Simulation summary

Co2Cu4Al5In3 (C2); PBEsol+DMFT; largest local d moment surviving at long times in the paramagnet 0.102 μB; maximum equal-time d-shell moment 1.310 μB; QP mass enhancement 1.155
Mo₃Rh₂Ni (P-6m2); PBEsol; cell volume per atom 14 Å³/atom
Sn₄GeTe₅ (R-3m); r2SCAN; elastic constant C44 49.96 GPa; ν_VRH 0.209; polycrystalline longitudinal elastic wave velocity vl 3.753 km/s; shear sound speed (polycrystalline) 2.277 km/s; Debye temperature derived from elastic moduli 238.2 K; vs measured: Sn0.8Ge0.2Te (alloy, NaCl type, Fm-3m): Debye temperature 130 K (powder, effective value for Sn atoms, cubic phase, p-type, Mössbauer recoilless fraction)
AuPbBi (P3m1), constrained to the AuSnBi lattice; PBEsol; density of electronic states g(E) within roughly 0.2 eV on either side of the Fermi level 0.466 states/eV per atom; average electron speed at the Fermi level 10.99 10⁵ m/s
Pd₅Cu₄ (I4/mmm), ε_biax = -1% in the (100) plane; HSE06; calculated band gap 0.0 eV
KSrSb (P63/mmc); PBEsol; bulk modulus K 27 GPa
Ag₂CdGeSe₃Te (Cm), ε_[100] = -1%, uniaxial; MACE-MPA-0+D3(BJ) (machine-learned potential); strain energy Es 0.277 meV/atom; stress along the uniaxial loading direction (positive for tension) -0.321 GPa
Ti₈Pt (I4/mmm), constrained to the Hf₈Pt lattice; SCAN+rVV10; density of electronic states g(E) within roughly 0.2 eV on either side of the Fermi level 2.195 states/eV per atom
beta-PbO, ε_biax = +1.2% in the (100) plane; DD-RSH-CAM; calculated minimum vertical band gap 3.602 eV; vs measured: unstrained PbO (P4/nmm): smallest direct gap 2.84 eV (300 K, optical absorption)
perovskite TlMnF₃; mBJ; net magnetic moment μ 0.0 μB/atom
CS₂ (P4₂/mnm); r2SCAN+D3(BJ); bulk modulus K 6 GPa
TaIr2In (P4/mmm), on the lattice of TaCo2In; r2SCAN; density of electronic states g(E) within roughly 0.2 eV on either side of the Fermi level 1.066 states/eV per atom; average electron speed at the Fermi level 3.212 10⁵ m/s